DFT results

## potassium thulium silver oxide KTmAgO2 (space group P2_1/m)
r2SCAN meta-GGA results
formation energy: -2.44 eV per atom

## iron titanium oxide Fe17Ti6O32 (space group P1)
r2SCAN+U results
density: 4.68 g/cm³
energy above competing phases: 62 meV/atom

## aluminum zirconium molybdenum sulfide AlZrMoS5 (space group P1)
r2SCAN+rVV10 results
density: 3.83 g/cm³
energy above competing phases: 114 meV/atom
cohesive energy: 5.14 eV/atom
states at Fermi level: 0.17 per eV per atom

## ZnGa2GeAs4 (space group I-42m)
AFQMC on cohesion (with the RPA's size correction) results
cohesive energy by AFQMC: 3.21 eV per atom
share of the cohesive energy that comes from correlation: 52 %

## manganese copper zinc phosphide MnCuZnP2 (space group Cm)
r2SCAN+rVV10 results
largest atomic moment: 3.74 μB
magnetisation: 0.03 T
size of the spin polarisation at Fermi level: 16 %
lead of parallel spins over the best other order: -107 meV per magnetic atom

## Ga2Ge (space group P2/m)
r2SCAN meta-GGA results
net magnetic moment: 0.00 μB per atom

## LaHfSbO5 (space group P-4)
r2SCAN+rVV10 results
calculated least direct gap: 1.39 eV

## antimony trifluoride (space group Ama2), (120)-oriented surface
r2SCAN meta-GGA results
surface energy: 0.25 J/m²

## strontium technetium oxide Sr2Tc3O8 (space group Cmmm), (20-1)-oriented surface
r2SCAN meta-GGA results
work function: 3.60 eV

## strontium ruthenium hydride Sr2RuH6 (space group Fm-3m)
r2SCAN meta-GGA results
volume: 12.2 Å³ per atom
experimental value: volume 12.19 Å³/atom (diffraction)

## senarmontite (antimony(III) oxide)
HSE06 hybrid DFT results
calculated band gap: 4.34 eV
experimental value: band gap 4.2 eV (senarmontite)

## W4Tc intermetallic (space group R-3m), (02-21)-oriented surface
r2SCAN meta-GGA results
surface energy: 3.55 J/m²

## tantalum beryllium boride TaBeB (space group P4_2mc)
r2SCAN meta-GGA results
bulk modulus: 255 GPa

## YZrAsS5 (space group P2_1/c)
r2SCAN+rVV10 results
net magnetic moment: 0.00 μB per atom

## Mn2RuAl2Ge (space group P4/mmm), (103) surface
r2SCAN meta-GGA results
surface energy: 1.40 J/m²

## BiGeS4 (space group P-1)
r2SCAN meta-GGA results
formation energy: -0.32 eV per atom